CdNi₄O₈(0001) surface (#166); DFT (r2SCAN); vacuum work function 5.1 eV
BaGe₇P₁₂ (#148); r2SCAN+rVV10; shear modulus of elasticity 39 GPa; Young's modulus 94 GPa
AgAl5Te8 (P-42m), (001) surface; r2SCAN+rVV10 (remark: may be polar); surface energy per unit area 0.4 J/m²
SnSe5 (C2/m); r2SCAN+rVV10; volumetric mass density 5.61 g/cm3; formation energy ΔEcp relative to the most competing phases 102 meV atom⁻¹; cohesive energy Ec 2.95 eV/atom
Zn₂Sn₃O₈(112̄0) surface (#186); DFT (r2SCAN); ionization potential (IP) 7.0 eV
GdCuZn₂ (#63); r2SCAN+rVV10; formation energy ΔEcp relative to the most competing phases 13 meV atom⁻¹; density of states at the Fermi level 0.47 per eV per atom
Mo₃N₂(101̄7) surface (#166); r2SCAN+rVV10; surface energy per unit area 3.1 J/m²
Ba₃MgO (#221); r2SCAN+rVV10; bulk modulus B 29 GPa
SnVO₄ (#2); r2SCAN+U (remark: the magnetic order is undecided); magnetization M 0.2 Bohr magnetons per atom
YPt₂Si (#62); DFT (r2SCAN); volumetric mass density 12.07 g/cm3; formation energy ΔEcp relative to the most competing phases -3 meV atom⁻¹; cohesive energy Ec 6.28 eV/atom; density of states at the Fermi level 0.37 per eV per atom
ordered AgCd₂AlTe₀.₁₂₅S₃.₈₇₅ (#8); r2SCANh; calculated electronic band gap Eg with SOC included 2.22 eV; volumetric mass density 4.42 g/cm3; formation energy ΔEcp relative to the most competing phases 9 meV atom⁻¹
SrCaCdP2 (Cmc21); DFT (r2SCAN); calculated band gap 1.4 eV
Hf₄AuC₂N (#166), Coᵢ; DFT (r2SCAN); binding energy (BE) of one additional Co atom -1.09 eV; change in cell volume induced by one extra cobalt atom 9.3 Å^3; Δμ_tot of the cell upon incorporation of a single Co atom 1.58 μB
ZrPdAs(110) surface (#59); DFT (r2SCAN); vacuum work function 4.5 eV
La₂SnO₅(216) surface (#62); DFT (r2SCAN); surface energy per unit area 0.9 J/m²
Sn₄SI₆(001) surface (#12); r2SCAN+rVV10; surface energy per unit area 0.2 J/m²
Gd₄O₄Se₃ (#38); hybrid DFT (HSE06); calculated direct gap Eg^dir 2.07 eV; calculated electronic band gap Eg with SOC included 2.04 eV [lab value: Gd4O4Se3 (C2/m): band gap 1.46 eV (powder, diffuse reflectance)]
NbPd₆Cd(113) surface (#123); DFT (r2SCAN); surface energy per unit area 1.7 J/m²
Heusler Au₂ZrIn; DFT (PBEsol); cell volume per atom 19 Å3/atom [lab value: volume 19.05 Å³/atom (diffraction)]
Lu₃TaO₇ (#20); hybrid DFT (HSE06); cell volume per atom 13 Å3/atom
La₂Pt₃Sn₅ (#36); DFT (r2SCAN); formation energy from the elements -0.9 eV/atom
GdAsTe (#62); DFT (r2SCAN); bulk modulus B 67 GPa
PtGe4 (Ccce), (010) surface; DFT (r2SCAN) (remark: on (010), C next to Ge, H to Ge and Pt); activation barrier Ea for CH₄(ads) dissociation calculated with the r2SCAN functional 1.75 eV; dissociative adsorption barrier of gas-phase CH₄ (r2SCAN) 1.623 eV; r2SCAN TS energy for CH₄ dissociation relative to the gas-phase molecule and clean surface 1.62 eV
CaGd4O7 (P-1); DFT (r2SCAN); volumetric mass density 7.23 g/cm3; formation energy ΔEcp relative to the most competing phases 38 meV atom⁻¹; cohesive energy Ec 6.77 eV/atom